Calculated properties

Task: estimate the GGA-PBE result for Li2AuBi (space group F-43m).
Answer: V/N 19.7 Å^3/atom
When Li2AuBi (F-43m) is measured, the volume is 18.38 Å³/atom (diffraction).

Task: estimate the r²SCAN result for gamma-triphosphorus pentanitride.
Answer: V/N 9.7 Å^3/atom
Experimentally, it has a volume of 9.25 Å³/atom (diffraction).